DFT results

## rock-salt BaO, uniaxial strain ∥ [001]: +1.6%
DSH results
computed smallest direct gap: 4.586 eV
observed: unstrained BaO (NaCl type, Fm-3m): smallest direct gap 3.98 eV (single crystal, 2 K, direct gap at X point)

## CdO (I4/m), +3.6% strain along the [100] axis, no transverse cell relaxation
r²SCAN results
computed smallest direct gap: 0.587 eV
observed: unstrained CdO (rock salt, Fm-3m): smallest direct gap 2.3 eV

## RbCaSbI6 (P312)
HSE06 results
computed smallest direct gap: 3.278 eV

## Mg2SSe (P-4m2), uniaxial strain ∥ [001]: -2.4%
HSE06 results
computed smallest direct gap: 3.901 eV

## Ba2ReH7 (Cm), ε_biax = +0.8% in the (001) plane
vdW-DF3-opt2 results
computed smallest direct gap: 1.580 eV

## 2H-WS2 (P63/mmc), +3% uniaxial strain along [11-20], other dimensions held
HSE06+D3(BJ) results
computed smallest direct gap: 2.043 eV
observed: unstrained WS2 (P63/mmc): smallest direct gap 2.0 eV (300 K, A exciton transition energy, exciton binding not added)

## Ta2O5 (Pmmn), at 5 GPa
PBE0 results
computed smallest direct gap: 4.951 eV
observed: Ta2O5 (Amm2) at ambient pressure: band gap 4.0 eV (powder, diffuse reflectance)

## NaSr2AcTe2Se2 (P2/m), uniaxial strain ∥ [010]: +3%
PBEsol results
computed smallest direct gap: 1.150 eV

## NaTlS2 (R3m)
PBEsol results
computed smallest direct gap: 0.715 eV

## Al5P2As2Sb (I-4m2)
SOGGA results
computed smallest direct gap: 0.935 eV

## RbScGeBr3Cl3 (P1)
HSE06 results
computed smallest direct gap: 4.097 eV

## SrBiBO4 (C2/m), same cell size and shape as BaBiBO4
LDA results
computed smallest direct gap: 3.060 eV

## CaMg2Bi2 (P-3m1), ε_biax = -0.75% in the (0001) plane
LDA results
computed smallest direct gap: 0.749 eV

## NaLuSb2O6 (R3), same cell size and shape as NaLuBi2O6
r²SCAN results
computed smallest direct gap: 2.019 eV

## CaAg2Se2 (I4/mmm), same cell size and shape as SrAg2Se2
MS2 results
computed smallest direct gap: 0.619 eV

## Li2TiF6 (P-31m), sheared by +2.25% between the [0001] and [1-100] axes
HSE06 results
computed smallest direct gap: 6.975 eV

## Ba2LaTaO6 (P2_1/c)
r²SCAN results
computed smallest direct gap: 4.226 eV

## Mg3CdTe4 (P-43m), uniaxial strain ∥ [111]: -0.5%
HSE06 results
computed smallest direct gap: 2.676 eV
energy relative to the unstrained cell: 0.145 meV/atom
uniaxial stress, positive in tension: -0.244 GPa
observed: Mg3CdTe4 (alloy, F-43m): band gap 2.8 eV (film)

## HgSc4As4Se (R3m), uniaxial strain ∥ [11-20]: -1.5%
r²SCAN results
computed smallest direct gap: 1.621 eV

## Mg2Si2P3As (C2)
QSGW results
computed smallest direct gap: 2.171 eV

## K3SbSe3 (R3m), same cell size and shape as K3SbTe3
HLE17 results
computed smallest direct gap: 2.554 eV

## half-Heusler TiPtGe (F-43m), +2% uniaxial strain along [001], other dimensions held
r²SCAN results
computed smallest direct gap: 1.921 eV

## CdZn3Se3Te (R3m)
evGW0@r²SCAN results
computed smallest direct gap: 1.830 eV

## RbKCaH4 (I4mm)
HSE06 results
computed smallest direct gap: 4.523 eV
shear modulus (Hill average): 13.81 GPa
Young's modulus (Hill average): 33.43 GPa
elastic constant C11: 42.38 GPa
elastic constant C12: 7.12 GPa
elastic constant C13: 9.32 GPa

## CaIn2SnO6 (R3)
HSE06 results
computed smallest direct gap: 3.420 eV

## YInSe2 (R3m)
HSE06 results
computed smallest direct gap: 2.337 eV
hole mass (harmonic mean over directions): 0.238 m_e

## RbKMg2As2 (P4mm), same cell size and shape as RbKMg2P2
HSE06 results
computed smallest direct gap: 2.233 eV

## InAl2AsSb2 (P3m1)
PBE0 results
computed smallest direct gap: 1.043 eV

## SrSiN2 (I-42d)
HSE06 results
computed smallest direct gap: 4.818 eV
hole mass (harmonic mean over directions): 1.224 m_e
observed: SrSiN2 (P21/c): band gap 4.2 eV (powder, diffuse reflectance)

## Nb2S5 (C2/c)
HSE06 results
computed smallest direct gap: 1.030 eV

## MgZn4Se5 (R3m)
B3LYP+SOC results
computed smallest direct gap: 2.374 eV

## MgSc2GeO6 (P-3m1), -1.6% biaxial strain in the (0001) plane
HSE06 results
computed smallest direct gap: 1.196 eV